Li4CuCoO4 (lithium copper cobalt oxide) in P2/m (ε_biax = +0.5% in the (001) plane) was studied in DFT-PBE, where its calculated E_gap equals 0.0 eV.

LiTiWO5 in Amm2 was studied in DFT-PBE, where its calculated E_gap equals 0.0 eV.

Within DFT-PBEsol, YCu in Pm-3m (at 3 GPa) is found to have a calculated E_gap of 0.0 eV. Measurements on YCu (B2 (CsCl type), Pm-3m) at ambient pressure find a band gap of 0 eV (a metal, no gap).

Within DFT-PBEsol, Hg6 S1 Se5 in P3m1 is found to have a calculated E_gap of 0.0 eV.

Na2MgSe2 (sodium magnesium selenide) in Ibam (uniaxial ε_[001] = +2.4%, ε_⊥ = 0) was studied in PBE0, where its calculated E_gap equals 3.7 eV.

Within DFT (LDA), ordered Mg0.5Zn0.5O in P3m1 is found to have a calculated E_gap of 1.9 eV. In the lab, Mg0.5Zn0.5O (alloy, P63mc) shows a band gap of 4.5 eV (film).

Within HSE06@PBE, Br1 I2 Pb1 Rb1 in P4/mmm (under 1.5 GPa pressure) is found to have a calculated E_gap of 1.6 eV.

Within DFT-PBE, Y3ScO6 (yttrium scandium oxide) in P3m1 is found to have a calculated E_gap of 3.7 eV.

SnS2 (tin sulfide) in Fd-3m (ε_biax = +1% in the (001) plane) was studied in HSE06@PBE, where its calculated E_gap equals 2.0 eV. Measurements on unstrained SnS2 (2H, P-3m1) find a band gap of 2.2 eV (indirect).

Within DFT-r2SCAN, PbGe (lead germanide) in P63mc (ε_biax = +0.75% in the (11-20) plane) is found to have a calculated E_gap of 0.0 eV.

PdPtSn8 in C222 (+3% uniaxial strain along [100]) was studied in DFT (LDA), where its calculated E_gap equals 0.0 eV.

Within DFT-r2SCAN, ordered GaSe0.75S0.25 in R3m (ε_biax = +0.8% in the (0001) plane) is found to have a calculated E_gap of 1.2 eV.